With optB88-vdW, we obtain for Se5 Sn3 Te1 (space group P3m1, No. 156) an E_f of -0.25 eV per atom. Calculations on C1 Si3 (space group P2/m, No. 10) with GFN1-xTB (tight binding) (remark: doubtful: it relaxed to a cell whose proportions differ from the given one's by over 8%) yield a cell volume per atom of 15.0 Å³/atom. Calculations on zinc silicon phosphide (space group Pna2_1, No. 33) with DFT-HSE06 (remark: without LO-TO splitting) yield a highest optical phonon frequency at Γ of 512 cm⁻¹. Experiment gives ZnSiP2 (I-42d) a highest zone-centre phonon of 494 cm⁻¹ (optical phonon spectroscopy). Calculations on D019 MoIr3 with DFT-PBEsol yield an e-ph resistivity at 300 K (I ∥ ab) of 13.71 μΩ-cm, a phonon-induced electrical resistivity in the c direction at 300 K of 13.43 μΩ-cm, a λe-ph of 0.368 and a conduction-electron mean free path at 300 K of 7.769 nm.